{"compound": "SrCa2Sb2", "space_group": "#164", "method": "GGA-PBEsol", "volume [Å³ per atom]": 35.0}
{"compound": "Sr2PdO4", "space_group": "#65", "method": "SevenNet-l3i5 (machine-learned potential)", "remark": "without LO-TO splitting", "highest zone-center phonon frequency [cm⁻¹]": 477}
{"compound": "CaMgSeS", "space_group": "Amm2", "method": "DFT-LDA", "highest zone-centre vibration of the computed cell [cm⁻¹]": 354.9}
{"compound": "Sc3InGaN5", "space_group": "#160", "method": "r2SCAN meta-GGA", "computed band gap [eV]": 1.50}
{"compound": "Ga5As2Sb3", "space_group": "#44", "method": "PET-OMAD-S (machine-learned potential)", "volume [Å³ per atom]": 26.1}
{"compound": "Ta2MoN3", "space_group": "#155", "method": "HISS", "density of states within about 0.2 eV of the Fermi level [states/eV per atom]": 0.295}
{"compound": "Mg2Si2P3Sb", "space_group": "#5", "system": "in the unit cell of Mg2Si2P3As", "method": "GW (G₀W₀@LDA)", "computed smallest direct gap [eV]": 1.387}
{"compound": "CuScSe2", "space_group": "#25", "system": "external pressure of 0.5 GPa", "method": "rVV10", "remark": "without LO-TO splitting", "highest zone-center phonon frequency [cm⁻¹]": 283}
{"compound": "Y3BiO2S4", "space_group": "Cm", "method": "GGA-PBEsol", "transverse speed of sound in a polycrystal [km/s]": 2.683, "elastic Debye temperature [K]": 332.8}
{"compound": "Ta2W2Mo", "space_group": "#12", "method": "DFT-LDA", "computed band gap [eV]": 0.00}
{"compound": "LuVO4", "space_group": "P2/c", "method": "GGA-PBEsol", "remark": "without LO-TO splitting", "highest zone-center phonon frequency [cm⁻¹]": 835, "measured": "LuVO4 (I41/amd): highest zone-centre phonon = 899 cm⁻¹ (Raman)"}
{"compound": "Pb7Sn3", "space_group": "#12", "system": "+2% (001) biaxial strain, out-of-plane dimension fixed", "method": "GGA-PBEsol", "computed band gap [eV]": 0.00}
{"compound": "Ca2Os2Ge2C", "space_group": "C2/m", "method": "HSE12s", "volume [Å³ per atom]": 18.0}
{"compound": "CaRe2O8", "space_group": "#164", "system": "in the unit cell of CaMn2O8", "method": "rVV10", "remark": "without LO-TO splitting", "highest zone-center phonon frequency [cm⁻¹]": 1009}
{"compound": "Nb4InGa", "space_group": "#12", "method": "HSE06 hybrid DFT", "density of states within about 0.2 eV of the Fermi level [states/eV per atom]": 0.553}
{"compound": "HfTi2NbN4", "space_group": "#25", "method": "GGA-PBEsol", "density of states within about 0.2 eV of the Fermi level [states/eV per atom]": 0.425, "shear modulus (Hill average) [GPa]": 163.6, "Young's modulus (Hill average) [GPa]": 415.2, "Poisson's ratio (Hill average)": 0.269, "longitudinal speed of sound in a polycrystal [km/s]": 7.738, "transverse speed of sound in a polycrystal [km/s]": 4.352}
{"compound": "B5N2P2Sb", "space_group": "#160", "method": "N12", "remark": "doubtful: it relaxed to a cell whose proportions differ from the given one's by over 8%", "volume [Å³ per atom]": 10.1}
{"compound": "Cu4Hg2SiGeS8", "space_group": "#6", "method": "PET-OMAD-S (machine-learned potential)", "volume [Å³ per atom]": 19.1}
{"compound": "Ca4P2IBr", "space_group": "#10", "method": "GGA-PBEsol", "volume [Å³ per atom]": 27.6}
{"compound": "MoAlB4", "space_group": "#191", "system": "uniaxial [1-100] strain of -2.4%", "method": "GGA-PBEsol", "remark": "without LO-TO splitting", "highest zone-center phonon frequency [cm⁻¹]": 950}
{"compound": "BaFeSeO6", "space_group": "#149", "method": "HSE06 hybrid DFT", "net magnetic moment [μB per atom]": 0.22}
{"compound": "Cu2InGaS4", "space_group": "#82", "method": "r2SCAN meta-GGA", "volume [Å³ per atom]": 19.9}
{"compound": "AgInTe2", "space_group": "#5", "method": "GGA-PBEsol", "highest zone-centre vibration of the computed cell [cm⁻¹]": 171.1}
{"compound": "Ca2MgSe3", "space_group": "P-3m1", "system": "on the lattice of Ca2MgS3", "method": "GLLB-SC", "computed smallest direct gap [eV]": 4.524}
{"compound": "HfSeH2", "space_group": "#160", "system": "-1.5% biaxial strain parallel to (0001)", "method": "BLYP", "remark": "without LO-TO splitting", "highest zone-center phonon frequency [cm⁻¹]": 1390}
{"compound": "Ba2CuNiGe6", "space_group": "#38", "system": "external pressure of 8 GPa", "method": "r2SCAN+SOC", "volume [Å³ per atom]": 18.9}
{"compound": "IrNiCu", "space_group": "#107", "system": "external pressure of 5 GPa", "method": "HSE06 hybrid DFT", "remark": "without LO-TO splitting", "highest zone-center phonon frequency [cm⁻¹]": 274}
{"compound": "Cd3Al3Sb3SO2", "space_group": "Cm", "method": "DFT-LDA", "computed band gap [eV]": 0.00}
{"compound": "Mg2ZnO3", "space_group": "#11", "method": "DD-RSH-CAM", "computed band gap [eV]": 6.74}
{"compound": "LuZn2SbSO5", "space_group": "#1", "method": "MACE-MPA-0+D3(BJ) (machine-learned potential)", "bulk modulus [GPa]": 144}
{"compound": "AlIn5As6", "space_group": "#162", "method": "PBEsol+D3(BJ)", "computed band gap [eV]": 0.00}
{"compound": "BaCuGa2", "space_group": "R-3m", "method": "r2SCAN meta-GGA", "formation energy [eV per atom]": -0.36}